Computed values

HSE06@PBE predicts that the (101) facet of tetragonal Cs2SnBr2I4 [I4/mmm] (20.5 Å thin film) has a calculated band-gap energy of 1.30 eV. In the lab, Cs2SnBr2I4 (alloy, Fm-3m) shows an optical gap of 1.4 eV (film, UV-vis-NIR absorption edge).